Simulation summary

Nb4N5 (space group No. 87), +1.5% uniaxial strain along [100] | HSEsol | volume per atom 11.0 Å³ per atom; vs experiment: unstrained Nb4N5 (I4/m): volume = 11.28 Å³/atom (diffraction)
Mg3ZnSe4 (space group R-3m) | optB86b-vdW | volume per atom 20.1 Å³ per atom
Zn2BeMgTe4 (space group No. 160), -2.4% biaxial strain in the (10-10) plane | PBEsol | volume per atom 26.9 Å³ per atom
InNaRb2I4 (space group No. 10), -1.5% biaxial strain in the (100) plane | PBEsol | volume per atom 41.9 Å³ per atom
Tl2PdF6 (space group No. 225), -2.25% uniaxial strain along [110] | r2SCAN | volume per atom 17.2 Å³ per atom
CsPbCO3F (space group P-6m2) | HSE06 | volume per atom 18.3 Å³ per atom; vs experiment: volume = 18.35 Å³/atom (293 K, diffraction)
Mn2NiSr (space group No. 160) | PET-OMat-S (machine-learned potential) (remark: not the ground state) | volume per atom 21.8 Å³ per atom
YScAl2N4 (space group R3m) | SevenNet-0 (machine-learned potential) | volume per atom 10.9 Å³ per atom